DFT results

At the revTPSS level, AlB2-type tantalum diboride shows an elastic constant C33 of 479 GPa, an elastic constant C44 of 236 GPa and an elastic constant C66 of 243 GPa.
According to BLYP, NiO (Fm-3m) has an elastic constant C33 of 290 GPa, an elastic constant C44 of 66.0 GPa and an elastic constant C66 of 66.0 GPa. When NiO (Fm-3m) is measured, the C44 is 105 GPa (298 K, ultrasonic).
At the r2SCAN+rVV10 level, rock-salt barium sulfide (Fm3̄m) shows an elastic constant C33 of 106 GPa, an elastic constant C44 of 18.6 GPa and an elastic constant C66 of 18.6 GPa.
According to PBE, cubic scandium oxide has an elastic constant C33 of 266 GPa, an elastic constant C44 of 84.3 GPa and an elastic constant C66 of 84.3 GPa.
At the PBE+D3 level, orthorhombic nickel monosilicide (Pnma) shows an elastic constant C33 of 242 GPa, an elastic constant C44 of 119 GPa and an elastic constant C66 of 142 GPa.
At the HSEsol level, hcp osmium shows an elastic constant C33 of 999 GPa, an elastic constant C44 of 314 GPa and an elastic constant C66 of 306 GPa. In the lab, it shows a C33 of 819.9 GPa (single crystal, 300 K), a C44 of 259.2 GPa (single crystal, 300 K) and a C66 of 268 GPa (single crystal).
At the rev-vdW-DF2 level, antifluorite beryllium carbide shows an elastic constant C33 of 577 GPa, an elastic constant C44 of 208 GPa and an elastic constant C66 of 208 GPa.
According to revPBE, eta-carbide-type Ti₄Ni₂O has an elastic constant C33 of 260 GPa, an elastic constant C44 of 69.4 GPa and an elastic constant C66 of 69.4 GPa.
At the AM05 level, tetragonal zircon BiVO4 (I41/amd) shows an elastic constant C33 of 278 GPa, an elastic constant C44 of 35.9 GPa and an elastic constant C66 of 11.8 GPa.
According to BEEF-vdW, EuO (Fm-3m) has an elastic constant C33 of 183 GPa, an elastic constant C44 of 53.1 GPa and an elastic constant C66 of 53.1 GPa. As measured, EuO (Fm-3m) has a C44 of 54 GPa (ultrasonic velocity).
According to vdW-DF-cx, calcite calcium carbonate (R3̄c) has an elastic constant C33 of 84.0 GPa, an elastic constant C44 of 34.5 GPa and an elastic constant C66 of 46.1 GPa. As measured, it has a C33 of 80.1 GPa (calcite, single crystal, 298 K), a C44 of 33.5 GPa (calcite) and a C66 of 43.7 GPa (calcite, single crystal).
At the r2SCAN level, BaV6O11 (P63/mmc) shows an elastic constant C33 of 290 GPa, an elastic constant C44 of 96.9 GPa and an elastic constant C66 of 89.5 GPa.
According to BEEF-vdW, chalcopyrite zinc germanium phosphide (I4̄2d) has an elastic constant C33 of 116 GPa, an elastic constant C44 of 62.1 GPa and an elastic constant C66 of 61.2 GPa.
At the revTPSS level, rock-salt rubidium bromide (Fm3̄m) shows an elastic constant C33 of 27.0 GPa, an elastic constant C44 of 4.1 GPa and an elastic constant C66 of 4.1 GPa. Measurements on RbBr (Fm-3m) find a C44 of 3.8 GPa (NaCl type, single crystal, 298 K).
At the optB86b-vdW level, potassium chloride shows an elastic constant C33 of 49.2 GPa, an elastic constant C44 of 6.0 GPa and an elastic constant C66 of 6.0 GPa. Measurements on KCl (Fm-3m) find a C44 of 6.27 GPa (single crystal, 298 K, adiabatic).
According to revPBE+D3, rock-salt barium selenide has an elastic constant C33 of 92.6 GPa, an elastic constant C44 of 14.0 GPa and an elastic constant C66 of 14.0 GPa.
According to MS2, manganese tetraboride (P2₁/c) has an elastic constant C33 of 558 GPa, an elastic constant C44 of 268 GPa and an elastic constant C66 of 249 GPa.
At the LDA level, NbN (Fm-3m) shows an elastic constant C33 of 783 GPa, an elastic constant C44 of 82.5 GPa and an elastic constant C66 of 82.5 GPa. Experimentally, it has a C44 of 117 GPa (295 K, neutron scattering).
At the RPBE level, Cr2AlC MAX phase (P63/mmc) shows an elastic constant C33 of 339 GPa, an elastic constant C44 of 121 GPa and an elastic constant C66 of 132 GPa.
According to r2SCAN, α-beryllium hydride has an elastic constant C33 of 92.2 GPa, an elastic constant C44 of 32.7 GPa and an elastic constant C66 of 24.4 GPa.
According to revPBE+D3, magnesium oxide has an elastic constant C33 of 316 GPa, an elastic constant C44 of 146 GPa and an elastic constant C66 of 146 GPa. When MgO (Fm-3m) is measured, the C44 is 157.1 GPa (cubic, single crystal).
At the r2SCANh level, sodium chloride shows an elastic constant C33 of 58.9 GPa, an elastic constant C44 of 13.7 GPa and an elastic constant C66 of 13.7 GPa. In the lab, NaCl (Fm-3m) shows a C44 of 12.6 GPa (rock-salt, single crystal, 293 K) and a C66 of 12.8 GPa (single crystal).
At the PBEsol level, B2 YMg shows an elastic constant C33 of 52.6 GPa, an elastic constant C44 of 39.8 GPa and an elastic constant C66 of 39.8 GPa. As measured, it has a C44 of 39 GPa.
According to PBE, rock-salt cesium hydride (Fm3̄m) has an elastic constant C33 of 20.9 GPa, an elastic constant C44 of 5.7 GPa and an elastic constant C66 of 5.7 GPa.
According to r2SCAN, buetschliite (K₂Ca(CO₃)₂) has an elastic constant C33 of 54.4 GPa, an elastic constant C44 of 13.6 GPa and an elastic constant C66 of 44.0 GPa.
At the PBEsol level, clausthalite (lead selenide) shows an elastic constant C33 of 139 GPa, an elastic constant C44 of 17.1 GPa and an elastic constant C66 of 17.1 GPa. In experiments on it, the C44 is 15.9 GPa (300 K).
At the optB86b-vdW level, lanthanum calcium oxyborate (Cm) shows an elastic constant C33 of 155 GPa, an elastic constant C44 of 30.7 GPa and an elastic constant C66 of 46.3 GPa.
According to vdW-DF2, CeCoIn₅ (P4/mmm) has an elastic constant C33 of 81.6 GPa, an elastic constant C44 of 21.5 GPa and an elastic constant C66 of 32.1 GPa.
According to RPBE, zinc-blende cadmium sulfide has an elastic constant C33 of 60.4 GPa, an elastic constant C44 of 25.3 GPa and an elastic constant C66 of 25.3 GPa.
At the vdW-DF2 level, zinc oxide shows an elastic constant C33 of 193 GPa, an elastic constant C44 of 37.7 GPa and an elastic constant C66 of 42.1 GPa. When it is measured, the C33 is 210.9 GPa (single crystal), the C44 is 42.47 GPa and the C66 is 44.29 GPa (wurtzite).
According to RPBE, C15 ZrFe₂ has an elastic constant C33 of 212 GPa, an elastic constant C44 of 83.3 GPa and an elastic constant C66 of 83.3 GPa.
According to r2SCAN+D4, GdPdBi (F-43m) has an elastic constant C33 of 142 GPa, an elastic constant C44 of 41.7 GPa and an elastic constant C66 of 41.7 GPa.